First-principles data

Crystal & Space group & Functional & Bulk elastic modulus [GPa] & measured \\
\hline
SrCaS2 & P4/nmm & r2SCAN meta-GGA & 56 & - \\
Gd2Zr2O7 & No. 227 & r2SCAN meta-GGA & 177 & bulk modulus 174 GPa (ultrasonic pulse-echo) \\
ScF3 & No. 182 & r2SCAN meta-GGA & 42 & ScF3 (Pm-3m): bulk modulus 60 GPa (powder, high-pressure diffraction in silicone oil) \\
TaWCo4B2 & No. 11 & r2SCAN meta-GGA & 276 & - \\
V6Mo13N20 & No. 147 & r2SCAN meta-GGA & 352 & - \\
Cu3PtO4 & No. 53 & r2SCAN+U+rVV10 & 177 & - \\
ScBrCl & No. 186 & r2SCAN+rVV10 & 29 & - \\
chalcopyrite BeCN2 & - & r2SCAN+rVV10 & 335 & - \\
Li4FeRh5O11 & No. 194 & r2SCAN+U & 146 & - \\
NaSiBO4 & No. 173 & r2SCAN meta-GGA & 93 & - \\
NaVSO3F4 & No. 11 & r2SCAN+U & 16 & - \\
Ti5NbNi4 & No. 83 & r2SCAN meta-GGA & 161 & - \\
Ti2Si & No. 140 & r2SCAN meta-GGA & 149 & - \\
Re(NH3)2O(OH)2·2H2O & No. 12 & r2SCAN+rVV10 & 42 & - \\
YV2O5 & No. 14 & r2SCAN+U & 173 & - \\
Ca3MnC & Pmmm & r2SCAN meta-GGA & 30 & - \\
Li4AgNiO3 & No. 123 & r2SCAN meta-GGA & 83 & - \\
LuCuO3 & No. 14 & r2SCAN+U & 163 & - \\
Mg3SbN & No. 164 & r2SCAN meta-GGA & 77 & - \\
MnAu4 & I4/m & r2SCAN meta-GGA & 142 & - \\
CdZn2TeSe2 & No. 9 & r2SCAN+rVV10 & 58 & - \\
Be4NiO5 & Pca21 & r2SCAN+U & 208 & - \\
V4Mn2C5 & C2/m & r2SCAN meta-GGA & 219 & - \\
La3HfPt4PbBi3 & No. 215 & r2SCAN meta-GGA & 91 & - \\